Calculated properties

Crystal; Space group; System; experiment; Functional; Remark; Result
AlB2P2As; Imm2; -; -; GGA-PBEsol; -; bulk modulus 122 GPa
InScN2; Pmmn; -; -; BLYP; doubtful: it includes the strain energy of another functional's geometry; formation energy -0.88 eV per atom
Zn2MgSe3; I-4m2; biaxially strained by -1% in the (001) plane; -; PET-OMat-S (machine-learned potential); -; "energy relative to the unstrained cell 1.013 meV/atom; mean in-plane stress, positive in tension -0.664 GPa"
CdK4As2; R-3m; -; -; r²SCAN; -; electron effective mass 0.26 electron masses
MoZrSe3Te; P3m1; under +4.5% shear between [1-100] and [0001]; -; DFT-LDA; -; density of states within about 0.2 eV of the Fermi level 0.353 states/eV per atom
YLuV2O8; I-4; on the lattice of LuInV2O8; -; r²SCAN; -; lowest optical phonon at the zone centre (negative if imaginary) 135.6 cm⁻¹
spinel MgV2O4; Fd-3m; -; ordered moment 0.47 μB (for V, the component along c, at a low temperature, by neutron diffraction, on a single crystal); MS-B86bl; not the ground state; "density of states within about 0.4 eV of the Fermi level 0.494 states/eV per atom; spin polarisation near the Fermi level 99.33 %; largest spin moment on one atom 1.859 μB"
Ga2ZnMgSr; I-4m2; under 3 GPa; -; GGA-PBEsol; -; lowest optical phonon at the zone centre (negative if imaginary) 97.02 cm⁻¹
powellite (MoCaO4); -; +2% [001] uniaxial strain, lateral dimensions fixed; unstrained MoCaO4 (tetragonal scheelite, I41/a): band gap 4.5 eV (single crystal, optical absorption); HSE; -; calculated band gap 4.90 eV
InB3N4; P-43m; -; -; HSE; -; calculated band gap 4.64 eV
CaCd2Ga2N4; Cm; -; -; evGW@r2SCAN; -; calculated band gap 0.97 eV
AuScGe; F-43m; -; -; r²SCAN; -; formation energy -0.79 eV per atom
B3 ZnO; -; ε_[110] = -2.4%, uniaxial; unstrained ZnO (P63mc): volume 11.90 Å³/atom (298 K, diffraction); r2SCAN+rVV10; -; volume 11.7 Å³ per atom
PbLaO2Br; I4mm; biaxially strained by +2% in the (001) plane; -; DFT-LDA; -; "mean electronic relative permittivity 5.019; long-wavelength refractive index (mean over directions) 2.240; birefringence (extraordinary less ordinary index) -0.134"
AlCuCl4; I-4; -; AlCuCl4 (Pna21): volume 25.06 Å³/atom (293 K, diffraction); LDA+U; -; volume 21.8 Å³ per atom
Ti3VC2P2; P3m1; -; -; PET-OMAD-S (machine-learned potential); without LO-TO splitting; highest zone-center phonon 620 cm⁻¹
Al3AgTi2; Cmmm; (010)-plane biaxial strain: +1.5%, cell clamped out of plane; -; TM; -; "density of states within about 0.2 eV of the Fermi level 0.503 states/eV per atom; energy relative to the unstrained cell 5.062 meV/atom; mean in-plane stress, positive in tension 3.858 GPa"
NbBaNO2; P4mm; -; NbBaNO2 (perovskite, Pm-3m): band gap 1.7 eV; GGA-PBEsol; -; calculated band gap 1.00 eV
CdMgS2; Pmn21; +1.2% uniaxial strain along [001]; -; GGA-PBEsol; -; static dielectric constant 8.0
Sn3Pb3SeS5; Cm; -; -; GGA-PBEsol; without LO-TO splitting; highest zone-center phonon 224 cm⁻¹
SnHf3S8; P2; -; -; r²SCAN; -; calculated smallest direct gap 0.825 eV
B2Al4N5P; P3m1; -; -; GGA-PBEsol; -; formation energy -0.79 eV per atom
epsilon-MoO3; -; biaxially strained by +4.5% in the (001) plane; unstrained MoO3 (α, orthorhombic, Pnma): highest zone-centre phonon 995 cm⁻¹ (powder, Raman-active modes only, Raman scattering); rVV10; without LO-TO splitting; highest zone-center phonon 982 cm⁻¹
IrRuNb6; Pm-3; -; -; PET-OMAD-S (machine-learned potential); -; "transverse speed of sound in a polycrystal 2.743 km/s; elastic Debye temperature 358.0 K"
ZnCd5SSe5; R3; -; -; PET-MAD-S 1.6 (machine-learned potential); -; volume 27.1 Å³ per atom
GaTiB; P-6m2; biaxially strained by -0.5% in the (0001) plane; -; HSE; -; lowest optical phonon at the zone centre (negative if imaginary) -90.93 cm⁻¹
Zn4HgSTe4; R3m; +1% [1-100] uniaxial strain, lateral dimensions fixed; -; r²SCAN; without LO-TO splitting; highest zone-center phonon 303 cm⁻¹
NbMg2N3; C2/c; -; -; r²SCAN; -; volume 12.3 Å³ per atom
Na3Rb2CsP2; R-3m; with the lattice vectors of CsRb2Na3As2; -; HSE; -; calculated smallest direct gap 0.793 eV
VCu3S4; P-43m; -; -; r²SCAN; -; formation energy -0.63 eV per atom
HfPt; P21/m; -; -; HSE; -; "density of states within about 0.2 eV of the Fermi level 0.401 states/eV per atom; mean Fermi velocity 4.379 10⁵ m/s"
Sn3ZrSe8; P2/m; with the lattice vectors of VSn3Se8; -; HSE06+D3(BJ); doubtful: it relaxed to a cell whose proportions differ from the given one's by over 8%; density of states within about 0.4 eV of the Fermi level 0.089 states/eV per atom